Calculated properties

2H-tin(IV) sulfide (-0.8% isotropic strain within the (0001) plane) was studied in PBE+D3(BJ) (remark: without LO-TO splitting), where its highest-frequency Γ mode without LO–TO splitting equals 341 1/cm. As measured, unstrained SnS2 (P-3m1) has a highest zone-centre phonon of 339 cm⁻¹ (single crystal, room-temperature far-infrared reflectivity).

Within PBEsol, RuNiSi4 (R-3m) (external pressure of 10 GPa) is found to have an average DOS within approximately ±0.2 eV of the Fermi level of 0.318 states/eV per atom.

manganese monoantimonide (P63/mmc) (initial structure: Pnma) was studied in PBEsol, where its E_f equals 0.0 eV/atom. In experiments on MnSb (P63/mmc), the formation enthalpy is -50 kJ/mol (298 K, thermochemical tables).

Within vdW-DF-cx, SnO2 (P42/nmc) (on the lattice of ZrO2) (remark: without LO-TO splitting) is found to have a highest-frequency Γ mode without LO–TO splitting of 695 1/cm. When unstrained SnO2 (rutile, P42/mnm) is measured, the highest zone-centre phonon is 777 cm⁻¹ (single crystal, B2g mode).

Within HSE06, Al6MoO12 (R-3) (+2.25% shear deformation between [11-20] and [1-100]) is found to have a computed bandgap energy of 3.7 eV.

Within PBEsol, Li2VSe2 (Fmm2) is found to have an E_f of -0.7 eV/atom.

Within PBE, ordered In0.75Al0.25P (Amm2) (+2% strain along the [010] axis, no transverse cell relaxation) is found to have a hole effective mass (harmonic mean over directions) of 0.163 m_e, a total energy per atom referenced to zero strain of 3.520 meV per atom and a uniaxial stress σ (positive in tension) of 2.254 GPa.

Heusler VFe2Al was studied in PBE, where its lowest q = 0 optical phonon frequency ν_opt (minus sign if imaginary) equals 230.7 1/cm.

Cr3NiBi4 (P-3m1) was studied in r2SCAN, where its magnetic moment equals 1.4 Bohr magnetons per atom.

Within PBEsol, platinum is found to have a total density of states (TDOS) at E_F of 2.075 states/eV per atom and a ⟨v_F⟩ of 3.919 10⁵ m/s.

Within r2SCAN, TiTa (Cmmm) (-0.5% isotropic strain within the (010) plane) is found to have a total density of states (TDOS) at E_F of 1.701 states/eV per atom, a ⟨v_F⟩ of 3.601 10⁵ m/s, a total energy per atom referenced to zero strain of 0.542 meV per atom and a mean biaxial stress (tension positive) of -0.980 GPa.

Within rVV10, ordered GaTe0.25Se0.25S0.5 (P3m1) is found to have a computed smallest valence-to-conduction band gap at the same k-point of 0.150 eV.

YAlGa2N4 (Pm) was studied in PET-OMat-S+D3(BJ) (machine-learned potential), where its bulk elastic modulus equals 152 GPa.

ordered Hg0.5Zn0.5SnO2 (P4/nmm) was studied in MACE-MPA-0 (machine-learned potential) (remark: doubtful: it includes the strain energy of another functional's geometry), where its E_f equals -1.1 eV/atom.

Within PBEsol, a sheet of NbTe2 is found to have an average DOS within approximately ±0.2 eV of the Fermi level of 1.132 states/eV per atom and an average in-plane Young's modulus of the sheet of 49.69 N/m.

Within r2SCAN, indium(III) phosphide is found to have a conduction-band effective mass of 0.07 m_e. As measured, it has an electron mass of 0.077 m_e (at Γ).

Cu2ScGaO4 (P-3m1) (external pressure of 3 GPa) was studied in PBE, where its computed bandgap energy equals 1.2 eV.

Within PET-OMat-S (machine-learned potential), HfNiSi2 (Pmn21) (+2.25% biaxial (001) strain at constant perpendicular cell length) is found to have a total energy per atom referenced to zero strain of 15.02 meV per atom and a mean biaxial stress (tension positive) of 7.099 GPa.

Within MACE-MPA-0 (machine-learned potential), MoRe6Co (P-6m2) is found to have an E_f of 0.0 eV/atom.

FeNiO2 (C2/m) (+1% [010] uniaxial strain) was studied in PBEsol, where its max. atomic spin moment m_s equals 3.314 μB, its total energy per atom referenced to zero strain equals 0.440 meV per atom and its uniaxial stress σ (positive in tension) equals 1.217 GPa.

Within MACE-MPA-0 (machine-learned potential), GeCO4 (P4/nbm) is found to have a V/N of 8 A^3/atom.

Within PET-MAD-S 1.6 (machine-learned potential), ZrTiSi4 (C2/m) (+0.8% biaxial strain in the (100) plane) is found to have a V/N of 16 A^3/atom.

Pb6S5Se (P-3m1) (+1.5% biaxial strain in the (0001) plane) was studied in CHGNet 0.3.0 (machine-learned potential), where its total energy per atom referenced to zero strain equals 1.059 meV per atom and its mean biaxial stress (tension positive) equals 0.387 GPa.

AlTaO2Se2 (Cmmm) was studied in PW91, where its average DOS within approximately ±0.2 eV of the Fermi level equals 0.173 states/eV per atom.

Within PET-OMat-S (machine-learned potential), ScInN2 (P3m1) is found to have a bulk elastic modulus of 128 GPa.

Within HSE06@PBE, ZnGeO2 (C2/m) (external pressure of 6 GPa) is found to have a computed smallest valence-to-conduction band gap at the same k-point of 2.776 eV.

CaF2-type nickel disilicide (external pressure of 4 GPa) was studied in WC, where its average DOS within approximately ±0.2 eV of the Fermi level equals 0.297 states/eV per atom and its ⟨v_F⟩ equals 6.659 10⁵ m/s.

Within PET-MAD-S 1.6 (machine-learned potential), Pb2Pd3As (R-3m) is found to have a lowest q = 0 optical phonon frequency ν_opt (minus sign if imaginary) of 27.39 1/cm.

m-hafnium dioxide (+1% isotropic strain within the (010) plane) was studied in LDA, where its computed bandgap energy equals 3.9 eV. As measured, unstrained HfO2 (monoclinic, P21/c) has a band gap of 5.8 eV.

Within PBE+D3(BJ), Bi3SbTe6 (R3m) (-0.8% isotropic strain within the (0001) plane) (remark: doubtful: the gap is so narrow that the bands may be inverted) is found to have a conduction-band effective mass of 0.08 m_e.

Within vdW-DF2, a freestanding sheet of NiClI (+1% equibiaxial in-plane strain) (remark: doubtful) is found to have a VBM depth below vacuum of 6.7 eV.

Ba2ScTaO6 (Fm-3m) (lattice fixed to that of Ba2GaTaO6) was studied in PBEsol, where its computed smallest valence-to-conduction band gap at the same k-point equals 3.183 eV. Measurements on unstrained Ba2ScTaO6 (Fm-3m) find a band gap of 4.66 eV (powder, diffuse reflectance).